DFT results

formula	symmetry	case	experimental value	functional	result
Pb2OSe	#122	-	-	r2SCAN	computed smallest direct gap 0.336 eV
Zn7S2Se3Te2	#160	-	-	HSE06	computed smallest direct gap 1.335 eV
cubic BaF2	#225	(001)-plane biaxial strain: -3%, cell clamped out of plane	unstrained BaF2 (fluorite, Fm-3m): smallest direct gap = 11.0 eV (single crystal, Γ15-Γ1 interband transition, above exciton peak, reflection spectra)	PBE0	computed smallest direct gap 10.06 eV
NaLiCuPS4	#82	-0.8% biaxial strain parallel to (001)	-	HSE06	computed smallest direct gap 3.493 eV
HfTi2SiO8	#35	6 GPa	-	HSE06	computed smallest direct gap 3.438 eV
ordered Ga0.5Al0.5N	#59	-1% biaxial strain parallel to (100)	-	rSCAN	computed smallest direct gap 2.994 eV
chalcopyrite AgAlSe2	-	+2% [100] uniaxial strain	unstrained AgAlSe2 (I-42d): band gap = 2.7 eV (powder, diffuse reflectance)	DD-RSH-CAM	computed smallest direct gap 2.805 eV
Sr2BiSbO6	R-3	at 8 GPa	-	GW (G₀W₀@HSE06)	computed smallest direct gap 4.914 eV
Al3BAs4	#38	keeping the Al3BP4 lattice	-	HSE06	computed smallest direct gap 1.376 eV
monoclinic Cu2SiS3	Cc	+2.4% uniaxial strain along [001]	unstrained Cu2SiS3 (Cc): band gap = 2.56 eV (powder)	PBE0	computed smallest direct gap 3.024 eV; energy relative to the unstrained cell 3.294 meV/atom; uniaxial stress, positive in tension 2.491 GPa
Sr2ZnSe2F2	#115	keeping the Sr2ZnTe2F2 lattice	-	GW (G₀W₀@r2SCAN)	computed smallest direct gap 3.013 eV
LaGeTaO6	#163	-	-	GW (G₀W₀@r2SCAN)	computed smallest direct gap 5.709 eV
Ba4N2HI	R-3m	-	-	PBE0+SOC	computed smallest direct gap 2.768 eV
Ca2STe	P4/mmm	-	-	vdW-DF3-opt1	computed smallest direct gap 1.601 eV
ordered Ge0.5Si0.5O2	#109	-1% [110] uniaxial strain	-	HSE06	computed smallest direct gap 5.333 eV
Zn3SSeTe	Cm	+3.38% shear strain between [001] and [010]	-	r2SCANh	computed smallest direct gap 2.182 eV
stannite Cu2ZnSiTe4	-	1.5 GPa	Cu2ZnSiTe4 (tetragonal, I-42m) at ambient pressure: band gap = 1.47 eV	GW (G₀W₀@HSE06)	computed smallest direct gap 1.281 eV
CsPbCO3F	P-6m2	+0.5% biaxial strain in the (0001) plane	-	HSE06	computed smallest direct gap 5.083 eV; energy relative to the unstrained cell 0.250 meV/atom; mean in-plane stress, positive in tension 0.438 GPa
CdInGaSe2Te2	#5	+1.2% [001] uniaxial strain	-	HSE06	computed smallest direct gap 1.762 eV
TeOH2	#29	-	-	DD-r2SCANH+SOC	computed smallest direct gap 2.327 eV
K3HCl2	P-3m1	+1.5% uniaxial strain along [11-20], other dimensions held	-	M05	computed smallest direct gap 6.125 eV
15R-SiC	R3m	-	SiC (cubic, F-43m): smallest direct gap = 6.0 eV (300 K)	TPSSh	computed smallest direct gap 3.910 eV
ordered W0.5Mo0.5S1.75Se0.25	#156	+1.5% biaxial strain parallel to (0001)	-	r2SCAN+D3(BJ)	computed smallest direct gap 1.189 eV
ordered CdS0.4Se0.6	#166	-	-	HSE06	computed smallest direct gap 0.823 eV
Ag2CdSiTe4	#121	-	-	PBEsol	computed smallest direct gap 0.229 eV
Cu2GaAlOSe3	#1	keeping the Cu2InAlOSe3 lattice	-	HSE06	computed smallest direct gap 1.597 eV
Cs3Au2I	#71	-	-	HSE06	computed smallest direct gap 3.356 eV
ordered NaGaS0.5Se1.5	#5	-	-	HSE06	computed smallest direct gap 3.033 eV
MgPb2I6	C2/m	-	-	HSE06	computed smallest direct gap 3.360 eV
RbCsZnO2	#107	-	-	HISS	computed smallest direct gap 4.024 eV
C	#227	under +4.5% shear between [110] and [001]	unstrained C (diamond, Fd-3m): smallest direct gap = 7.4 eV (300 K)	SCC-DFTB (tight binding)	computed smallest direct gap 6.182 eV
gamma′-GaSe	R-3m	-	GaSe (phase not stated): smallest direct gap = 2.13 eV (single crystal, 10 K, direct, at zone centre, n=1 exciton energy plus binding energy, excitonic reflection spectrum)	LDA	computed smallest direct gap 0.644 eV